In3Ga4Sb4As3 in R3m, +3.6% biaxial strain in the (0001) plane by WC => calculated band gap 0.00 eV
AuAg2 in Immm, #71 by optB88-vdW => volume 17.7 Å³ per atom
Zr3PdSi3 in C2/m, #12 by DFT-PBEsol => volume 16.9 Å³ per atom
Zr3Cu in Pm-3m by LAK (remark: doubtful: it includes the strain energy of another functional's geometry) => energy of formation 0.15 eV per atom
Ba2Cu4Sn3Bi in P-4m2, #115, under biaxial strain of -2% in the (100) plane by DFT-HSE06 => volume 23.8 Å³ per atom
Ba5Bi4 in Cmce, #64, P = 0.5 GPa by DFT-HSE06 => calculated smallest direct gap 0.855 eV
Nb3RhCo4Ir4 in P2/m by DFT-r2SCAN (remark: doubtful: the cells may be in different spin or electronic states, so their differences needn't come from the stated change) => density of states within about 0.4 eV of the Fermi level 0.642 states/eV per atom
Sr2Co2CP2 in C2/m, #12 by DFT-r2SCAN => density 5.001 g/cm³, mean distance to the nearest neighbour 2.176 Å, lattice constant a 10.86 Å, lattice constant b 3.871 Å, lattice constant c 7.040 Å, β of the conventional cell 124.6 °
WMo3S2Se6 in P3m1, #156 by DFT (LDA) => calculated smallest direct gap 0.938 eV
La2ScAlO6 in C2/m, #12 by DFT-PBEsol => mean electron mass 0.95 electron masses
CdMnSe2 in Cm by DFT-PBEsol => largest spin moment on one atom 4.039 μB
BaTiIrGa in F-43m, #216 by DFT-r2SCAN => energy of formation 0.11 eV per atom
V2MoSe6 in P-6m2, #187 by r2SCAN+rVV10 => largest spin moment on one atom 1.125 μB
Ba3GeAlSn2 in Imm2, #44 by vdW-DF-cx => density of states within about 0.2 eV of the Fermi level 0.518 states/eV per atom
FeNi2Ag in P4/mmm, #123 by SevenNet-0 (machine-learned potential) (remark: doubtful: it relaxed to a cell whose proportions differ from the given one's by over 8%) => lowest optical phonon at the zone centre (negative if imaginary) 103.9 cm⁻¹
PdNi2Cd in P4/mmm, #123 by DFT-r2SCAN => bulk modulus 157 GPa
Ti6IrGa2 in P-62m, #189 by DFT-r2SCAN => energy of formation -0.52 eV per atom
In4GeS3 in I4/mmm, #139, P = 1 GPa by MACE-MPA-0 (machine-learned potential) => volume 22.3 Å³ per atom
SnHfGe2 in Pmc21, #26 by DFT-r2SCAN => energy of formation 0.08 eV per atom
CaFeIrGe2 in I-4m2, #119 by DFT (LDA) => net moment 0.07 μB per atom
anatase (TiO2), under biaxial strain of -2% in the (001) plane by DFT-PBEsol (remark: without LO-TO splitting) => top optical phonon 668 cm⁻¹ [expt.: unstrained TiO2 (anatase, I41/amd): highest zone-centre phonon = 639 cm⁻¹ (powder, Raman)]
VGa4 in Im-3m, #229 by DFT-r2SCAN => volume 19.1 Å³ per atom
Sr2GeF8 in C2/m by DFT-HSE06 => calculated band gap 7.59 eV
Ta2N in P-31m, #162 by DFT-HSE06 => density of states within about 0.2 eV of the Fermi level 0.259 states/eV per atom
MgZrPd2 in Cmmm, #65 by DFT-PBEsol => density of states within about 0.4 eV of the Fermi level 0.619 states/eV per atom, energy relative to the P4/mmm order 3.800 meV/atom
Cd2OSe in P4/nmm, #129 by DFT-r2SCAN => energy of formation -0.89 eV per atom
monoclinic VTe2, sheared by +1.8% between the [100] and [010] axes by rev-vdW-DF2 => density of states within about 0.2 eV of the Fermi level 0.574 states/eV per atom, energy relative to the unstrained cell 0.864 meV/atom, shear stress 0.633 GPa
Sn7Si2C in R3m, #160 by PET-OMat-S (machine-learned potential) => energy of formation 0.54 eV per atom
Fe3Pt2Pd5 in P4/mmm, #123, in the unit cell of Fe3Pt2Ni5 by DFT-PBEsol => calculated band gap 0.00 eV
Nb6GaCo in Pm-3, #200 by PBEsol+SOC => net moment 0.08 μB per atom
tetragonal WO3 in P4/ncc, +1.5% uniaxial strain along [001] by vdW-DF3-opt1 => volume 13.5 Å³ per atom [expt.: unstrained WO3 (P4/ncc): volume = 13.74 Å³/atom (diffraction)]
C6H4S4 in P21/c, #14 by PBEsol+D3(BJ) (remark: doubtful) => mean electron mass 1.38 electron masses